Within QSGW, the In_{Al} defect (site 2 of 2) in Ga₄Al₄PAs₇ (space group R3) (1/8 substitution) is found to have a computed widest gap near the Fermi level of 0.598 eV and a computed gap between filled and empty levels of 0.598 eV. The neutral V_{Sr} defect (site 2 of 2) in strontium scandium tantalum oxide Sr₃ScTa₂O₉ (space group P3̄m1) (vs. pure elements, 30 atoms/cell) was studied in r2SCAN, where its formation energy equals 1.81 eV. the manganese aluminum germanide MnAlGe (space group I4mm) was studied in TPSSh, where its computed band gap equals 1.31 eV. When MnAlGe (P4/nmm) is measured, the band gap is 0 eV (metallic, no gap). Within r2SCAN, the neutral Hᵢ defect in hafnium tantalum carbide Hf₅TaC₂ (space group P3m1) (32-atom supercell) is found to have a density of states within about 0.4 eV of the Fermi level of 0.679 states/eV per atom. Within HSE06, Pb2CdSnSe4 (space group R3m) is found to have a volume of 27.2 Å³/atom. Within HSE06, Si10C9Br (space group Cm) (far pair) is found to have a computed widest gap near the Fermi level of 0.687 eV and a computed gap between filled and empty levels of 0.000 eV. The Cl_{F} defect (2-fold site) in a sheet of PtOF₂ (1/16 substitution) was studied in N12-SX (remark: doubtful), where its electron affinity equals 7.27 eV. Ti substituting for V in VRh3 (space group Pm-3m) (1 in 8) was studied in r2SCAN, where its lattice constant a equals 3.780 Å, its mean distance from the doped site to its 12 nearest neighbours equals 2.698 Å and its change in volume per atom equals 0.453 %. Within BEEF-vdW, Sb substituting for Co in CoIrF6 (space group R-3) (1 in 4) is found to have a density of states within about 0.4 eV of the Fermi level of 0.685 states/eV per atom, a spin polarisation near the Fermi level of -49.71 %, a net spin moment of the cell of 12 μB and a largest spin moment on one atom of 2.778 μB. Within r2SCAN, the neutral Co_{Al} defect in CoAl₂TeO₈ (space group Cmmm) (vs. pure elements, 24 atoms/cell) (remark: doubtful) is found to have a formation energy of 5.08 eV. the magnesium tantalum oxide Mg₃Ta₆O₁₁ (space group P3̄m1) was studied in HSE06, where its computed widest gap near the Fermi level equals 1.362 eV and its computed gap between filled and empty levels equals 1.362 eV. The neutral V_{Ir} defect (site 1 of 4) in intermetallic Cr₂Ir₉Ni (space group P4/mmm) (48-atom supercell) was studied in PBEsol, where its density of states within about 0.4 eV of the Fermi level equals 0.964 states/eV per atom, its spin polarisation near the Fermi level equals 10.95 %, its net spin moment of the cell equals 3.877 μB and its largest spin moment on one atom equals 0.997 μB. Within PBEsol, the Ni_{Al} defect in lithium cadmium aluminum selenide LiCd₂AlSe₄ (space group I4̄) (1/5 substitution) is found to have a net spin moment of the cell of 3 μB and a largest spin moment on one atom of 1.344 μB. The Bi_{Te} defect (site 2 of 3) in Ti₂Pt₂Se₅Te₃ (space group P3m1) (1/9 substitution) was studied in MACE-MPA-0 (machine-learned potential) (remark: doubtful: it includes the strain energy of another functional's geometry), where its substitution energy equals 0.29 eV. The Ta_{Hf} defect in hafnium tungsten silicide HfWSi (space group Pnma) (1/8 substitution) was studied in HSE06, where its density of states within about 0.4 eV of the Fermi level equals 0.334 states/eV per atom. Within HSE06, intermetallic TaNb₂Al (space group P4/mmm) is found to have a density of states within about 0.4 eV of the Fermi level of 0.512 states/eV per atom. Within HSE06, the Cr_{Ta} defect (6-fold site) in tantalum nitride TaN (space group P6̄2m) (doped with 16.7% chromium) (remark: doubtful: the cells may differ in a second way, such as a distortion that only some of them made, so their differences needn't come from the stated change) is found to have a net spin moment of the cell of 1.601 μB and a largest spin moment on one atom of 2.233 μB. Sr₂CdGe₂OS₆ (space group P4̄2₁m) was studied in PBEsol, where its shear modulus (Hill average) equals 18.48 GPa, its Young's modulus (Hill average) equals 48.69 GPa, its elastic constant C11 equals 72.46 GPa, its elastic constant C12 equals 36.08 GPa, its elastic constant C13 equals 26.01 GPa and its elastic constant C33 equals 78.07 GPa. Within MACE-MPA-0 (machine-learned potential), intermetallic Ru₄CoIr₇ (space group C2) is found to have a formation energy of 0.00 eV/atom. Within PBEsol, the indium chromium oxide InCrO₃ (space group R3̄) is found to have an elastic constant C33 of 254.8 GPa, an elastic constant C44 of 78.88 GPa, a largest spin moment on one atom of 2.522 μB, a Poisson's ratio (Hill average) of 0.324, a longitudinal speed of sound in a polycrystal of 6.782 km/s and a transverse speed of sound in a polycrystal of 3.463 km/s. When InCrO3 (Pnma) is measured, the ordered moment is 2.5 μB (for Cr, 1.5 K, neutron powder diffraction). Within r2SCAN+D3(BJ), a 2D form of cadmium tin oxide CdSn₅O₆ (space group Pm) (2 monolayers) is found to have a cleavage energy of 0.64 J/m2. Within DD-PBE0, KTlS3 (space group Cc) is found to have a computed widest gap near the Fermi level of 2.120 eV and a computed gap between filled and empty levels of 2.120 eV. The (101) surface plane of radium cadmium phosphide RaCd₂P₂ (space group I4/mmm) (thickness t = 12.2 Å) was studied in sX-LDA, where its computed band gap equals 0.82 eV. Pb₅SSe₂Te₂ (space group Imm2) was studied in LDA (remark: doubtful: it includes the strain energy of another functional's geometry), where its formation energy equals -0.49 eV/atom.